DFT-r2SCAN run on Ti2LaBaO6 (P4/mmm, No. 123), Sr replacing Ba (Sr_Ba), 1 in 4 finished: lattice parameter along the a axis = 3.960 Å, lattice constant c = 7.885 Å, mean dopant-site bond length (CN = 12) = 2.828 Å, relative change in mean atomic volume = -0.751 %
DFT-r2SCAN run on GaIn3P2Sb2 (P1, No. 1), Zn replacing Ga (Zn_Ga), 1 in 4 finished: lattice parameter along the a axis = 4.237 Å, b lattice parameter = 7.508 Å, lattice constant c = 7.573 Å, mean dopant-site bond length (CN = 4) = 2.554 Å, relative change in mean atomic volume = -0.651 %
DFT-PBEsol run on D019 WCo3 (P63/mmc), Re substituting for W, 1 in 6 finished: lattice parameter along the a axis = 5.042 Å, lattice constant c = 4.037 Å, mean dopant-site bond length (CN = 12) = 2.504 Å, relative change in mean atomic volume = -0.334 %
DFT-PBEsol run on Pt3Co (Pmmm, No. 47), Ir replacing Co (Ir_Co), 1 in 8 finished: lattice parameter along the a axis = 2.713 Å, b lattice parameter = 3.820 Å, lattice constant c = 5.475 Å, mean dopant-site bond length (CN = 12) = 2.721 Å, relative change in mean atomic volume = 0.625 %
DFT-r2SCAN run on Hg2BeTe3 (P3m1, No. 156), Ag replacing Hg (Ag_Hg) (site 2 of 4), 6.25% Ag finished: lattice parameter along the a axis = 4.395 Å, lattice constant c = 22.10 Å, mean dopant-site bond length (CN = 4) = 2.739 Å, relative change in mean atomic volume = -0.955 %
DFT-r2SCAN run on Al2AgPtTi2 (P-6m2, No. 187) finished: lattice parameter along the a axis = 4.438 Å, lattice constant c = 5.547 Å, density ρ = 7.946 g/cm^3, mean NN distance = 2.610 Å, closest atom–atom distance = 2.562 Å
DFT-r2SCAN run on Nb3In (Pm-3n), Hf substituting for In, 1 in 8 finished: lattice parameter along the a axis = 5.310 Å, mean dopant-site bond length (CN = 12) = 2.969 Å, relative change in mean atomic volume = 0.190 %
DFT-r2SCAN run on Ni2Co7Fe (P-1, No. 2), Mn replacing Co (Mn_Co) (next to 9 Co, 1 Fe and 2 Ni), 1 in 21 finished: lattice parameter along the a axis = 4.308 Å, b lattice parameter = 4.328 Å, lattice constant c = 6.557 Å, mean dopant-site bond length (CN = 12) = 2.538 Å, relative change in mean atomic volume = 1.014 %
DFT-r2SCAN run on Ag6Al (I4/mmm) finished: lattice parameter along the a axis = 2.942 Å, lattice constant c = 27.41 Å, density ρ = 9.435 g/cm^3, mean NN distance = 2.828 Å, closest atom–atom distance = 2.755 Å
DFT-r2SCAN run on AlIn2PAs2 (P1, No. 1), Si replacing Al (Si_Al) (next to 4 As), 1 in 4 finished: lattice parameter along the a axis = 4.182 Å, b lattice parameter = 7.220 Å, lattice constant c = 11.00 Å, mean dopant-site bond length (CN = 4) = 2.422 Å, relative change in mean atomic volume = 0.391 %
DFT-r2SCAN run on Ba5Nb4O15 (P-3m1), Pd substituting for Nb (3-fold site), 1 in 4 finished: lattice parameter along the a axis = 5.777 Å, lattice constant c = 11.81 Å, mean dopant-site bond length (CN = 3) = 1.907 Å, relative change in mean atomic volume = -1.209 %
DFT-PBEsol run on MoSmO4Cl (C2/m, No. 12) finished: lattice parameter along the a axis = 10.34 Å, b lattice parameter = 7.404 Å, lattice constant c = 6.884 Å, ∠(a, c) of the conventional cell = 106.9 deg; vs observed: a = 10.35, b = 7.36, c = 6.91 Å (diffraction, on the paper's own axes)
DFT-HSE06 run on double perovskite TaAlCa2O6 finished: lattice parameter along the a axis = 5.360 Å, b lattice parameter = 5.422 Å, lattice constant c = 9.297 Å
DFT-r2SCAN run on B2 CoAl (Pm-3m), Zn substituting for Co, 1 in 16 finished: lattice parameter along the a axis = 2.836 Å, mean dopant-site bond length (CN = 8) = 2.510 Å, relative change in mean atomic volume = 1.571 %
DFT-r2SCAN run on Sc3Cu4Si4 (C2/m) finished: lattice parameter along the a axis = 7.507 Å, b lattice parameter = 13.02 Å, lattice constant c = 3.941 Å
DFT-r2SCAN run on Sn4IrRh3Ba2 (P-4m2, No. 115) finished: lattice parameter along the a axis = 4.603 Å, lattice constant c = 11.00 Å